Simulation summary

As measured, KBr (Fm-3m) has a longitudinal speed of sound of 3.075 km/s (isotropic speed), a transverse speed of sound of 1.7 km/s (at 298 K) and a Debye temperature of 177 K (calorimetric, low-temperature limit).
Q: What does MS2 give for rock-salt KBr (Fm-3m)?
A: The longitudinal speed of sound is 3.15 km/s, the transverse speed of sound is 1.76 km/s and the Debye temperature is 171 K.